Calculated properties

Calculations on HZnOF in #62 ([100], [010] shear strain component = +1.5%) with DFT (LDA) yield a strain energy per atom of 0.218 meV per atom and a shear stress component of 0.514 GPa.

With DFT-r2SCAN, we obtain for CaF2 in #225 (initial space group: Immm) a volume per atom of 13.5 A^3/atom. As measured, CaF2 (Fm-3m) has a volume of 13.50 Å³/atom (100 K, diffraction).

With DFT-HSE06, we obtain for Hf2Ga in #140 a N(E) within ~0.2 eV of E_F of 0.735 states/eV per atom.

With MACE-MPA-0 (machine-learned potential), we obtain for Ta2HfMoP4 in #25 a lowest optical-branch frequency at the BZ center (negative for an imaginary mode) of 78.17 cm⁻¹.